First-principles data

PET-OMat-S (machine-learned potential) gives CuZr2As3 in P-4m2 an average volume per atom of 19 Å³/atom.
BEEF-vdW predicts that Ga3 Ir3 Li2 Mg1 Ni3 in Imm2 has an average volume per atom of 13 Å³/atom.
PBEsol predicts that Mg2Hf4CN in P-3m1 has an average volume per atom of 17 Å³/atom.
LDA+SOC gives Al1 In3 P4 in R3m an average volume per atom of 23 Å³/atom.
PET-OMat-S (machine-learned potential) gives Br3 K1 Tl2 in Immm an average volume per atom of 39 Å³/atom.
HSE06 predicts that Mg4BeSe2Te3 in Imm2 has an average volume per atom of 28 Å³/atom.
HSE06 predicts that Al1 In3 N3 Sb1 in Pmm2 has an average volume per atom of 18 Å³/atom.
r²SCAN gives Nb4 W1 in I4/m (+1.5% biaxial strain in the (001) plane) an average volume per atom of 18 Å³/atom.
TM predicts that Ba1 I1 N1 Sr1 in P-3m1 has an average volume per atom of 29 Å³/atom.
r²SCAN gives O2 Sr1 in Cmcm an average volume per atom of 17 Å³/atom. In experiments on O2 Sr1 (I4/mmm), the volume is 13.76 Å³/atom (diffraction).
PBEsol predicts that Mg1 S3 Se2 Zn4 in R3m (+2.4% uniaxial strain along [1-100]) has an average volume per atom of 21 Å³/atom.
PBE0+SOC gives ZnPbF6 in R-3 (+3% uniaxial strain along [1-100]) an average volume per atom of 15 Å³/atom. Experiment gives unstrained ZnPbF6 (R-3) a volume of 13.86 Å³/atom (diffraction).
MS1 gives Be1 N2 O1 Zn3 in P4/mmm (remark: doubtful: the cell isn't fully relaxed) an average volume per atom of 10 Å³/atom.
EAM (force field) gives WMo3 in C2/m an average volume per atom of 16 Å³/atom.
HSE06 predicts that Hf1 Pt1 in P2_1/m has an average volume per atom of 19 Å³/atom. Experiment gives Hf1 Pt1 (Pm-3m) a volume of 16.85 Å³/atom (diffraction).
r²SCAN+SOC predicts that BaNi2As2 in P-3m1 has an average volume per atom of 21 Å³/atom.